{"compound": "Aurivillius-phase Bi₂O₉W₂", "space_group": "Pbcn", "method": "G0W0 with the Bethe-Salpeter equation (from r2SCAN)", "lowest zero-momentum exciton energy EX (G0W0/BSE) [eV]": 3.63, "Eb (lowest singlet exciton, G0W0 QP levels) [eV]": 0.329}
{"compound": "cubic perovskite barium metatitanate", "measured": "density = 6 g/cm³ (cubic perovskite)", "method": "DFT-r2SCAN", "D_calc [g/cm3]": 6.08, "energy above the convex hull of competing phases [meV/atom]": 9, "E_coh per atom [eV per atom]": 6.45}
{"compound": "hexagonal Fe₆Ge₆Zr", "space_group": "P6/mmm", "method": "r2SCAN+DMFT at 600 K with a fixed double counting, paramagnetic, with an assumed rate for phonons", "electrical resistivity at 600 K from dynamical mean-field theory [μΩ·cm]": 119}
{"compound": "LaRh3P", "space_group": "P4mm", "system": "spin-orbit: if heavy", "method": "anisotropic Eliashberg theory in r2SCAN", "anisotropic Migdal–Eliashberg critical temperature Tc (r²SCAN, SOC-corrected where applicable) [K]": 0.4}
{"compound": "rhombohedral Ag₃AuS₂", "space_group": "R-3m", "method": "DFT-HSE06", "theoretical minimum direct band gap [eV]": 2.70}
{"compound": "β-trisilicon tetranitride", "system": "temperature: 300", "measured": "thermal conductivity = 180 W/(m K) (along c, 300 K)", "method": "DFT-r2SCAN", "c-axis lattice thermal conductivity at 300 K from the Boltzmann transport equation with r2SCAN [W/(m K)]": 316.72}
{"compound": "cubic ordered Cd₀.₂₅Zn₀.₇₅Se", "space_group": "P-43m", "method": "r2SCAN with independent particles and HSE06's gap", "polarization-dependent absorption edge shift [eV]": 0.00, "ion-clamped dielectric constant within the independent-particle approximation (IPA)": 6.12}
{"compound": "trigonal NiRh₂Zn₃", "space_group": "P-3m1", "method": "DFT-r2SCAN", "bulk modulus [GPa]": 187}
{"compound": "tetragonal ordered SrZr₀.₇₅Ti₀.₂₅O₃", "space_group": "P4/mmm", "method": "r2SCAN with the gap of HSE06, with independent particles", "film k at 532 nm": 0.00, "real part of the film's complex refractive index at 532 nm": 2.08}
{"compound": "orthorhombic AsTeTi(011)", "space_group": "Immm", "method": "DFT-r2SCAN", "workfunction [eV]": 4.98}
{"compound": "tetragonal As₂CuGa₃Te₂", "space_group": "P-4m2", "method": "HSEsol", "net spin moment [μB/atom]": 0.00}
{"compound": "double perovskite Ba₂LiO₆Os", "method": "DFT-r2SCAN", "E_form [eV per atom]": -2.25}
{"compound": "trigonal CdLi₂O₂(10-13)", "space_group": "P-3m1", "method": "DFT-r2SCAN", "surface energy per unit area [J m-2]": 0.84}
{"compound": "tetragonal ordered Mg₀.₇₅Zn₀.₂₅Te", "space_group": "I-42m", "system": "temperature: 300", "method": "r2SCAN+rVV10", "c-axis lattice thermal conductivity at 300 K from the Boltzmann transport equation with r2SCAN [W/(m K)]": 10.89}
{"compound": "monoclinic Cl₄LiV", "space_group": "P2/c", "method": "r2SCAN+rVV10", "E_form [eV per atom]": -1.84}
{"compound": "K4Fe2O5", "space_group": "P21/c", "method": "DFT-r2SCAN", "D_calc [g/cm3]": 3.17, "energy above the convex hull of competing phases [meV/atom]": -10, "E_coh per atom [eV per atom]": 4.15}
{"compound": "tetragonal ordered Sn₀.₅Ge₀.₅O₂", "space_group": "I-4", "method": "DFT-HSE06", "theoretical E_gap [eV]": 4.64}
{"compound": "orthorhombic AlTa", "space_group": "Cmmm", "measured": "AlTa (phase not stated): formation enthalpy = -19.2 kcal/mol (298 K)", "method": "DFT-r2SCAN", "E_form [eV per atom]": -0.28}
{"compound": "orthorhombic Ba₃OP₃Ta", "space_group": "Pnma", "method": "r2SCAN+rVV10", "net spin moment [μB/atom]": 0.00}
{"compound": "monoclinic AsIn₃S₃(110)", "space_group": "Cm", "method": "r2SCAN+rVV10", "surface energy per unit area [J m-2]": 0.58}
{"compound": "Sr3(BO3)P", "space_group": "P63/mmc", "method": "Boltzmann equation in the hybrid HSE06", "fraction of the lattice thermal conductivity due to wave-like tunneling at 300 K with the HSE06 hybrid functional [%]": 7.05, "ratio of largest to smallest principal lattice thermal conductivity at 300 K from the phonon Boltzmann equation at the HSE06 level": 1.02, "min. principal κL (300 K, BTE, HSE06) [W/(m K)]": 2.65, "HSE06 average phonon linewidth-to-frequency ratio at 300 K [%]": 2.6, "average κL at 300 K (HSE06, BTE) [W/(m K)]": 2.68}
{"compound": "Ruddlesden-Popper Fe₃O₁₀Sr₄", "method": "r2SCAN, with independent particles", "film k at 248 nm": 0.45, "real part of the film's complex refractive index at 248 nm": 1.54}
{"compound": "rhombohedral NdSe₈W₆", "space_group": "R-3", "method": "r2SCAN+rVV10", "largest intraband plasma frequency [eV]": 1.97, "plasma frequency ratio (largest/intermediate)": 2.09}
{"compound": "monoclinic Au₂HgSe₃SiTe", "space_group": "Cm", "method": "r2SCAN+rVV10", "V/N [Å^3/atom]": 25.7}